Compound & Symmetry & System & Theory & Volume [Å³ per atom] & experimental value \\
\hline
hexagonal neptunium trichloride & P6₃/m & - & AM05+U & 25.5 & volume = 25.36 Å³/atom (diffraction) \\
tetragonal Ag₂Pd₅Te & I4mm & under uniaxial strain of +1.2% in the [001] direction & HSE06 & 16.6 & - \\